ordered Ni3In0.5Al0.25Ga0.25 (I4/mmm); r²SCAN (remark: doubtful: it includes the strain energy of another functional's geometry); formation energy from the elements: -0.20 eV atom⁻¹
AlZn4Au5 (P4/mmm); PET-OMAD-S (machine-learned potential) (remark: without LO-TO splitting); highest optical phonon frequency at Γ: 242 cm-1
cubic perovskite SrFeO3 (Pm-3m), +1% biaxial strain in the (001) plane; r²SCAN; theoretical density: 5.573 g cm⁻³; ⟨dNN⟩: 2.078 Å; shortest Sr–neighbor distance in the first coordination shell: 2.714 Å; longest Sr–X distance (X = first-shell neighbor): 2.738 Å; relative change in the (001) interplanar spacing: -0.782 %; vs experiment: unstrained SrFeO3 (perovskite, Pm-3m): density = 5.488 g/cm³ (from unit-cell volume)
Cr2AgScO8 (I-4m2), at 8 gigapascals; HSE06; mean atomic volume: 11.7 Å³/atom
CuCoW (I4mm), constrained to the WRuCu lattice; GGA-PBEsol (remark: doubtful: two programs disagree under PBEsol); extinction coefficient at 589 nm: 3.568
Sn2Ni2Au (Pmma); TM; D(E) averaged from about 0.2 eV below to about 0.2 eV above EF: 0.434 states/eV per atom
ordered Cd0.5Zn0.5Se0.75Te0.25 (C2); HSE06; effective mass of electrons: 0.11 m_e
ZrAg2MgSe4 (I-4), constrained to the MgAg2TiSe4 lattice; HSE06; ⟨dNN⟩: 2.549 Å; mean Zr-site bond distance (CN = 4): 2.519 Å
Sn6Ge5Si5 (P3m1), +2% biaxial strain in the (0001) plane, other dimensions held; GGA-PBEsol; elastic strain energy: 9.137 meV atom⁻¹; mean in-plane stress (negative in compression): 2.821 GPa
AlNb4C2 (R-3m); PET-MAD-S 1.6 (machine-learned potential); formation energy from the elements: -0.59 eV atom⁻¹
ZnBaSb2 (P4/nmm); r2SCAN+SOC; D(E) averaged from about 0.2 eV below to about 0.2 eV above EF: 0.151 states/eV per atom
Al2MnV (P4/mmm), -1.5% (001) biaxial strain; OFR2; total magnetic moment per atom: 0.70 μB per atom
Hf3SbN (Pm-3m); WC; D(E) averaged from about 0.2 eV below to about 0.2 eV above EF: 1.363 states/eV per atom
α-PbO (P4/nmm), uniaxially strained by -2% along [100]; r2SCAN+rVV10; mean atomic volume: 19.8 Å³/atom; vs experiment: unstrained PbO (P4/nmm): volume = 19.64 Å³/atom (2 K, diffraction)
Pt7Co2 (Fmmm); GGA-PBEsol; a-axis length: 3.827 Å; length of lattice vector b: 11.54 Å; lattice parameter c: 11.56 Å; theoretical density: 19.30 g cm⁻³; ⟨dNN⟩: 2.626 Å
IrFeV4Ta2 (Pm); r²SCAN; formation energy from the elements: -0.24 eV atom⁻¹
hexagonal LiO (P63/mmc), -0.75% uniaxial strain along [1-100]; r²SCAN; mean atomic volume: 7.9 Å³/atom; vs experiment: unstrained LiO (P63/mmc): volume = 8.37 Å³/atom (diffraction)
Ni4Ru3Al (Pmmm); GGA-PBEsol; D(E) averaged from about 0.2 eV below to about 0.2 eV above EF: 1.158 states/eV per atom
Sc3Cu2Li (P4/mmm); WC; formation energy from the elements: -0.10 eV atom⁻¹
PtHf2Ge (P21/m), +0.5% (001) biaxial strain; r²SCAN; longest Ge–X distance (X = first-shell neighbor): 3.064 Å; relative change in the (001) interplanar spacing: -0.587 %
CdAuKS2 (P2/c), uniaxially strained by +0.5% along [100]; GGA-PBEsol; effective mass of electrons: 0.41 m_e
Fe2Si (P-3m1), +1% biaxial (0001) strain at constant perpendicular cell length; LDA; elastic strain energy: 4.146 meV atom⁻¹; mean in-plane stress (negative in compression): 6.415 GPa
C9H11ClN2O (P-1), at 1.5 GPa; rVV10 (remark: doubtful); hole effective mass mh* harmonically averaged over directions: 1.673 m_e
Ba2SeH2 (I4/mmm), uniaxially strained by -1.6% along [100]; ωB97X; calculated electronic band gap: 7.54 eV
Al5N3PAs (Imm2), -0.5% (010) biaxial strain; GGA-PBEsol; calculated electronic band gap: 0.00 eV
Ti2KF7 (Cmmm); GGA-PBEsol; D(E) averaged from about 0.2 eV below to about 0.2 eV above EF: 0.402 states/eV per atom; electron spin polarization in an energy window around EF: 99.99 %; polycrystalline shear modulus in the Voigt-Reuss-Hill approximation: 41.42 GPa; Young's modulus (Voigt–Reuss–Hill average): 107.9 GPa; largest atomic spin magnetic moment: 0.774 Bohr magnetons; Poisson's ratio from the Hill-averaged bulk and shear moduli: 0.302
ordered FeIr2Ga0.5Al0.5 (P4/mmm); LDA (remark: without LO-TO splitting); highest optical phonon frequency at Γ: 349 cm-1
AgCl3 (R-3m); PBEsol0; calculated direct gap Eg,dir: 2.727 eV
TiReS4, sheet; GGA-PBEsol; D(E) averaged from about 0.2 eV below to about 0.2 eV above EF: 0.326 states/eV per atom
WPtS3Te (P3m1); rev-vdW-DF2; formation energy from the elements: -0.37 eV atom⁻¹
Nb2FeSr3O9 (P-3m1); HSE06 (remark: doubtful); calculated electronic band gap: 0.49 eV
SiCP2 (P1); PET-OMat-S (machine-learned potential); mean atomic volume: 16.0 Å³/atom